Calculated properties

PET-OMat-S (machine-learned potential) run on orthorhombic CaCoRh₄P₂ (calcium cobalt rhodium phosphide) (Immm) finished: lowest zone-center optical phonon frequency (negative if imaginary) = 90.69 cm-1
r2SCAN run on monoclinic Ti₃Co₂NiSi₃ (titanium cobalt nickel silicide) (Cm), (001) plane strained biaxially by +0.75% finished: longest Co–neighbour distance in the first coordination sphere = 2.569 Å, out-of-plane strain normal to (001) = -0.860 %
HSE06 run on tetragonal ReNi₅Al intermetallic (P4/mmm) finished: bulk modulus = 179 GPa
r2SCAN run on AlB2-type HfB2 (P6/mmm) finished: D(E) averaged from about 0.2 eV below to about 0.2 eV above EF = 0.090 states/eV per atom
PBEsol run on monoclinic Cu₂ZnSi₂ (copper zinc silicide) (C2/m), at the lattice parameters of Ag₂ZnSi₂ finished: D(E) averaged from about 0.2 eV below to about 0.2 eV above EF = 0.431 states/eV per atom
LDA run on monoclinic TiPtSn₂S₈ (titanium platinum tin sulfide) (P2/m) (remark: doubtful: the gap is so narrow that the bands may be inverted) finished: conduction-band effective mass = 0.95 mₑ
LAK run on rock-salt cerium mononitride finished: mean atomic volume = 16.6 Å³/atom; vs lab value: volume 15.73 Å³/atom (diffraction)
BEEF-vdW run on orthorhombic Sc₃Hf₂TaIr₆ intermetallic (Cmmm) finished: mean atomic volume = 17.1 Å³/atom
PET-OMat-S (machine-learned potential) run on tetragonal Ti₂NbMn₃ intermetallic (P4/mmm) (remark: without LO-TO splitting) finished: top zone-centre optical mode = 277 cm-1
PBEsol run on monoclinic NbVCN (C2/m), at 6 GPa finished: mean atomic volume = 9.7 Å³/atom
PBEsol run on tetragonal Co₂Al₃ intermetallic (I4/mmm), at 4.5 GPa finished: mean atomic volume = 11.8 Å³/atom
TM run on orthorhombic HfTiVN₄ (hafnium titanium vanadium nitride) (Cmc2₁) (remark: doubtful: it includes the strain energy of another functional's geometry) finished: E_f = -1.42 eV/atom